Simulation summary

hybrid DFT (HSE06) predicts that MoBr$_3$ (R$\bar{3}$c, rhombohedral) (remark: not the ground state; doubtful: two programs disagree under PBEsol) has a maximum local spin moment of 2.470 μ_B.

mTASK predicts that NaGdSe$_2$ (R$\bar{3}$m, rhombohedral) has a maximum local spin moment of 6.803 μ_B.

DFT (PBEsol) predicts that FeB$_2$O$_4$ (C2/c, monoclinic) (remark: not the ground state) has a maximum local spin moment of 3.509 μ_B.

r2SCAN+rVV10 predicts that Au$_2$RuBr$_6$ (R$\bar{3}$, rhombohedral) has a maximum local spin moment of 0.701 μ_B.

hybrid DFT (HSE06) gives La$_2$CrMoO$_8$ (C2, monoclinic) (+1% uniaxial strain along [001]) a maximum local spin moment of 1.665 μ_B.

r2SCAN+rVV10 gives γ-Ni$_2$SiO$_4$ (+1.6% biaxial strain in the (110) plane, other dimensions held) a maximum local spin moment of 1.688 μ_B, a ΔE vs. the undeformed cell of 7.594 meV atom⁻¹ and a mean in-plane stress σ$_∥$ (positive = tensile) of 7.954 GPa. Measurements on unstrained Ni2SiO4 (Pnma) find an ordered moment of 2.03 μB (for Ni, 2 K, neutron powder diffraction).

HSEsol predicts that inverse Heusler Ti$_2$CoSi (remark: doubtful) has a maximum local spin moment of 1.706 μ_B.

DFT (r2SCAN) predicts that VTe2 (P-6m2) (-1% biaxial strain in the (0001) plane) has a maximum local spin moment of 1.160 μ_B.